PET-OMat-S+D3(BJ) (machine-learned potential) run on γ-gallium monoselenide, two-dimensional structure, 1 layer finished: E_form = -0.50 eV/atom
LDA run on MgZnGeSiN4 (P1) (remark: doubtful: the cell isn't fully relaxed) finished: E_form = -1.03 eV/atom
LDA run on Li4RhH4 (I4/m) finished: E_form = -0.59 eV/atom
SevenNet-0 (machine-learned potential) run on Sb3GaSe2S2Te2 (Cm) (remark: doubtful: it includes the strain energy of another functional's geometry) finished: E_form = -0.23 eV/atom
r2SCAN run on GeSi2N4 (Pm) (remark: doubtful: it includes the strain energy of another functional's geometry) finished: E_form = -0.88 eV/atom
LDA run on Re-Fe compound ReFe3 (P63/mmc) (remark: doubtful: it includes the strain energy of another functional's geometry) finished: E_form = -0.17 eV/atom
LDA run on InAlO3 (Imma) (remark: doubtful: it includes the strain energy of another functional's geometry) finished: E_form = -2.51 eV/atom
SevenNet-l3i5 (machine-learned potential) run on D019 YAl3 (P63/mmc) finished: E_form = -0.46 eV/atom; vs measured: formation enthalpy = -185.6 kJ/mol (Calvet calorimetry)
PBEsol run on NaLiBi2O6 (R32) finished: E_form = -1.17 eV/atom
PBEsol run on tetragonal rutile tin(IV) oxide finished: E_form = -1.77 eV/atom; vs measured: formation enthalpy = -580.7 kJ/mol (tetragonal, 298 K)
PET-MAD-S 1.6 (machine-learned potential) run on lanthanum aluminum telluride (LaAlTe3) (I-4m2) finished: E_form = -1.11 eV/atom
PBEsol+D3(BJ) run on silver indium bromide (AgInBr4) (P21/c) finished: E_form = -0.94 eV/atom